Computed values

At the r²SCAN level, NaMg4LaBi4 [P2/m] shows a computed Eg of 0.76 eV.
According to HSE06@PBE, rhombohedral I₆ZnZr [R3, #146] has a computed Eg of 2.45 eV.
At the HSE06 level, monoclinic As₃Ga₂In₂N [Pm, #6] (+1% (100) biaxial strain, out-of-plane dimension fixed) shows a computed Eg of 0.17 eV.
According to LDA, Heusler Co₂MnSb [Fm3̄m, #225] has a computed Eg of 0.00 eV.
At the GGA-PBEsol level, orthorhombic Au₂Ge₂LiNa [Imm2, #44] (ε_biax = +0.8% in the (100) plane) shows a computed Eg of 0.00 eV.
According to HSE06, rhombohedral ClCu₃S₃Te [R3m, #160] (+1.6% (0001) biaxial strain, out-of-plane dimension fixed) has a computed Eg of 1.52 eV.
At the GGA-PBE level, trigonal As₂EuZn₂ [P3̄m1, #164] shows a computed Eg of 0.00 eV. When it is measured, the band gap is 1.12 eV (single crystal, 300 K, absorption edge in infrared reflectivity and transmission).
At the HSEsol level, rhombohedral BST50 [R3m, #160] (+2% (0001) biaxial strain, out-of-plane dimension fixed) shows a computed Eg of 3.71 eV. Experimentally, Ba0.5Sr0.5TiO3 (alloy, Pm-3m) has an optical gap of 3.96 eV (film).
At the rev-vdW-DF2 level, trigonal AlB₂N₄Sc [P3m1, #156] shows a computed Eg of 1.14 eV.
According to HSE06@PBE, tetragonal BeLiP [P4/nmm, #129] has a computed Eg of 1.82 eV.
According to HSE03, InGaZnO4 [R3m] (-1.5% biaxial strain in the (0001) plane) has a computed Eg of 2.57 eV. Experimentally, unstrained InGaZnO4 (R-3m) has a band gap of 3.5 eV (single crystal).
At the SCAN level, trigonal ordered InP₀.₅As₀.₅ [P3m1, #156] shows a computed Eg of 0.43 eV.
At the HSE06@PBE level, rhombohedral GaInO₃ [R32, #155] (-2.25% (0001) biaxial strain, out-of-plane dimension fixed) shows a computed Eg of 3.28 eV. In the lab, unstrained GaInO3 (β-Ga2O3 type, C2/m) shows a band gap of 3.3 eV (approximate).
According to HSE06, a sheet of Bi₂SeTe₂ has a computed Eg of 1.37 eV.
According to r²SCAN+D4, zinc-blende gallium nitride [F4̄3m, #216] (ε_biax = +1% in the (110) plane) has a computed Eg of 2.03 eV. As measured, unstrained GaN (zinc-blende, F-43m) has a band gap of 3.27 eV (approximate value).
According to HSEsol, hexagonal magnesium telluride [P6₃mc, #186] has a computed Eg of 3.15 eV. Experiment gives MgTe (phase not stated) a band gap of 3.5 eV (approximate value).